Simulation summary

Crystal  Space group  Case  measured  Functional  Remark  Calculated band gap [eV]
Ca₃F₁₈GeSn₂  R32, rhombohedral  on the lattice of Sr3Sn2GeF18  -  r2SCAN+rVV10  -  5.91
Ag₇Cu₃  C2/m, monoclinic  at 12 GPa  -  hybrid DFT (HSE06)  -  0.00
ordered GaSe₀.₅S₀.₅  R3m, rhombohedral  R3m order with 33% unlike pairs  -  CAM-B3LYP  -  4.71
Zr3Co3Zn2Hg  Amm2  Pm order with 50% unlike pairs  -  DFT (PBEsol)  -  0.00
TiFe5  F-43m  -  -  mTASK  doubtful  0.00
Fe₉PdPt₂  P4/mmm, tetragonal  -1.5% uniaxial strain along [001], other dimensions held  -  DFT (r2SCAN)  -  0.00
CsGeLi₂O₄Rb  P1̄, triclinic  on the lattice of CsRbLi2SiO4  -  hybrid DFT (HSE06)  -  5.78
OSn  Pmn2₁, orthorhombic  -  OSn (P4/nmm): band gap 0.7 eV  HSE06+D3(BJ)  -  1.84
ordered Hg₀.₂₅Zn₀.₇₅S  R3m, rhombohedral  -  -  WC  -  0.75
ZrPd6Bi  P4/mmm  -  -  BEEF-vdW  -  0.00
C6H4N2S4  P21/c  -  -  vdW-DF2  doubtful: the gap is so narrow that the bands may be crossed or inverted  0.10
Al₅As₄Bi  I4̄, tetragonal  -  -  hybrid DFT (HSE06)  -  1.87
C4S6  P21/c  at 1.5 GPa  -  DSH  -  2.48
Mo₃Nb₄V₂  P3̄m1, trigonal  +2% biaxial strain in the (0001) plane  -  DFT (PBEsol)  -  0.00
Pd₃Si₄Y₂Zn  P4̄m2, tetragonal  -  -  PBEsol+SOC  -  0.00
CaF₆Ni  R3̄, rhombohedral  +2.4% biaxial strain in the (11-20) plane  -  hybrid DFT (HSE06)  -  4.29
H₄I₂O₂Pd  Pmna, orthorhombic  at 2.5 GPa  -  LDA+U  doubtful: the gap is so narrow that the bands may be crossed or inverted  0.11
Ba₂Pd₂Pt₂Sb₃  I4̄m2, tetragonal  -  -  HSE12s  -  0.00
YbCuGe  P63/mmc  -  YbCuGe (hexagonal): band gap 0 eV (a metal, no gap)  DFT (r2SCAN)  4f levels left out  0.00
HLuO₂  P2₁/m, monoclinic  -  -  hybrid DFT (HSE06)  -  5.60
Hf3TaSe7Te  P3m1  -  -  TM  -  0.00
ordered Mg₀.₂₅Cd₀.₂₅Hg₀.₅Se  P1̄, triclinic  -1.2% biaxial strain in the (010) plane  -  LC-ωPBE  -  6.59
MgPbSeTe  P2/m, monoclinic  -  -  LAK  -  0.67
Cu₂Se₃Si  Cc, monoclinic  -  -  hybrid DFT (HSE06)  -  1.42
Ba2BiTaO6  R-3  at 12 GPa  Ba2BiTaO6 (R-3): band gap 3.2 eV (film, 40 nm, optical absorption)  HSE06@PBE  -  3.36
CoPdCu4Zn6  I4/mmm  -  -  DFT (r2SCAN)  -  0.00
I₂KTl  R3̄m, rhombohedral  at 8 GPa  -  WC  -  2.39
AlC₂Mo₃ MAX phase  -  -  -  vdW-DF2  -  0.00
PbS₃  P2₁/m, monoclinic  -  -  DFT-LDA  -  0.24
Bi₉S₂Se₄  P1̄, triclinic  -  -  AM05  -  0.00
seifertite (O₂Si)  -  -  O2Si (phase not stated): band gap 9.0 eV (300 K)  hybrid DFT (HSE06)  -  7.98
C₁₀H₆Cl₂N₂S₂  P1̄, triclinic  at 2 GPa  -  DD-r2SCANH  -  4.27